First-principles data

| formula | space group | measured | method | volume [Å³ per atom] |
|---|---|---|---|---|
| Y7C2NI12 | P-1, no. 2 | volume = 34.07 Å³/atom (diffraction) | r2SCAN+rVV10 | 34.3 |